Computed values

## Cu₅Pt (No. 123)
DFT-PBE results
atomic volume: 12.7 Å³/atom

## SnO₂ (No. 154)
DFT-PBEsol results
atomic volume: 16.5 Å³/atom
experiment: SnO2 (P42/mnm): volume 11.92 Å³/atom (diffraction)

## RuSrO₃ (No. 140), +2% uniaxial strain along [001]
DFT-PBE results
atomic volume: 12.5 Å³/atom
experiment: unstrained RuSrO3 (Pnma): volume 12.08 Å³/atom (diffraction)

## ordered Sc₀.₂₅In₀.₇₅N (No. 221), -1.5% biaxial strain in the (001) plane
MACE-MPA-0+D3(BJ) (machine-learned potential) results
atomic volume: 12.2 Å³/atom